crystal  symmetry  system  method  remark  result  expt.
tetragonal Ba2PbHf3O9  P4/mmm  under 5 GPa  PBE  doubtful  hole mass (harmonic mean over directions) 1.669 m_e  -
rhombohedral bismuth antimonide (BiSb)  R3m  -  PET-OMat-S (machine-learned potential)  -  formation energy 0.02 eV per atom  -
cubic AuIn3  Pm-3n  -  r²SCAN+SOC  doubtful  density of states within about 0.2 eV of the Fermi level 0.436 states/eV per atom  -
tetragonal TiVO4  P-42_1m  biaxial ε_∥ = +1.5%, (100) plane  PBEsol  -  calculated band gap 0.00 eV  -
cubic LiZnAuSn  F-43m  under 1.5 GPa  r2SCAN  -  volume 17.1 Å³ per atom  -
hexagonal YLaCl6  P-6  +3% (0001) biaxial strain, out-of-plane dimension fixed  PBEsol  -  energy relative to the unstrained cell 7.001 meV/atom; mean in-plane stress, positive in tension 1.901 GPa  -
InGa3Se4  P3m1  -  PBE+D3(BJ)  -  bulk modulus 30 GPa  -
orthorhombic IrNi5Cu2Al8  Cmmm  -  PBEsol  -  lattice constant a 5.827 Å; lattice constant b 8.213 Å; lattice constant c 8.199 Å; density 7.013 g/cm³; mean distance to the nearest neighbour 2.497 Å  -
monoclinic AuAg9InGe  Pm  at the lattice parameters of AuAg9InSn  PBE  -  density of states within about 0.4 eV of the Fermi level 0.300 states/eV per atom  -
triclinic Pb2VO2F5  P-1  -  PBE+U  -  calculated gap between filled and empty bands at the mesh's k-points, which can be wider than the band gap (0 if under 0.1 eV) 2.61 eV  -
orthorhombic Ca5Ga2As6  Pbam  under 0.5 GPa  HSE06@PBE  -  calculated smallest direct gap 0.736 eV  -
tetragonal zirconium dihydride  -  -  PET-OMat-S (machine-learned potential)  -  volume 9.2 Å³ per atom  volume 9.25 Å³/atom (diffraction)